First-principles data

compound & symmetry & case & method & result & expt. \\
\hline
Nb5In & P4/mmm & (110) surface, 9.6 Å film & optB88-vdW & electronic DOS in a window of about ±0.2 eV centered on the Fermi energy 1.137 states/eV per atom & - \\
MoNiCu2 & P4mm & (110) surface, 7.3 Å film & MS-PBEl & electronic DOS in a window of about ±0.2 eV centered on the Fermi energy 0.678 states/eV per atom & - \\
Mg1 Sc1 Zr1 & - & slab model of the (100) surface, approx. thickness 8 Å, Li instead of the outermost Mg & DFT (LDA) & electronic DOS in a window of about ±0.2 eV centered on the Fermi energy 1.058 states/eV per atom & - \\
Pt2Ni2Cu5Al & C2 & (100) surface, 8.4 Å film & hybrid DFT (HSE06) & electronic DOS in a window of about ±0.2 eV centered on the Fermi energy 0.335 states/eV per atom & - \\
Y3Cu2 & Cmmm & (100) surface, 6.6 Å film & DFT (r2SCAN) & electronic DOS in a window of about ±0.2 eV centered on the Fermi energy 1.341 states/eV per atom & - \\
Al1 Ge1 Pr1 & I4$_1$md, tetragonal & - & DFT (r2SCAN) & electronic DOS in a window of about ±0.2 eV centered on the Fermi energy 1.032 states/eV per atom; spin polarization ratio near the Fermi energy 73.38 %; maximum atom-resolved spin moment 2.018 Bohr magnetons & ordered moment = 2.29 μB (for Pr, at 1.6 K, by neutron diffraction, on a powder) \\
Ge2 Ir2 La1 & P4/nmm, tetragonal & - & r²SCAN-L & electronic DOS in a window of about ±0.2 eV centered on the Fermi energy 0.558 states/eV per atom & - \\
Nb2 Si2 Ta1 & P4/mbm, tetragonal & - & r²SCAN+SOC & electronic DOS in a window of about ±0.2 eV centered on the Fermi energy 0.536 states/eV per atom & - \\
(1 0 0)-oriented O1 Sc3 Sn1 surface & P4/mbm, tetragonal & slab thickness = 6.2 Å & r²SCAN+rVV10 & electronic DOS in a window of about ±0.2 eV centered on the Fermi energy 0.886 states/eV per atom & - \\
Ge1 Ir1 & Pnma, orthorhombic & - & DFT (r2SCAN) & electronic DOS in a window of about ±0.2 eV centered on the Fermi energy 0.524 states/eV per atom & - \\
(1 1 0)-oriented Al3 Cu1 Ni2 surface & P4/mmm, tetragonal & slab thickness = 6.1 Å & HSE03 & electronic DOS in a window of about ±0.2 eV centered on the Fermi energy 0.312 states/eV per atom & - \\
(11$\bar{2}$0)-oriented As1 C2 Hf4 In1 surface & P$\bar{6}$m2, hexagonal & slab thickness = 8.3 Å & DFT (LDA) & electronic DOS in a window of about ±0.2 eV centered on the Fermi energy 0.478 states/eV per atom & - \\
Zr2TiSe3Te3 & Cm & - & r²SCAN+D3(BJ) & electronic DOS in a window of about ±0.2 eV centered on the Fermi energy 0.185 states/eV per atom & - \\
Cu8Sb & I4/mmm & (110) surface, 11.0 Å film & WC & electronic DOS in a window of about ±0.2 eV centered on the Fermi energy 0.314 states/eV per atom & - \\
Cd1 Ge2 Na6 & C2/m, monoclinic & - & vdW-DF-cx & electronic DOS in a window of about ±0.2 eV centered on the Fermi energy 0.116 states/eV per atom & - \\
(0 0 1)-oriented Al2 Lu1 Ni1 surface & Cmcm, orthorhombic & slab thickness = 16.9 Å & DFT (r2SCAN) & electronic DOS in a window of about ±0.2 eV centered on the Fermi energy 0.480 states/eV per atom & - \\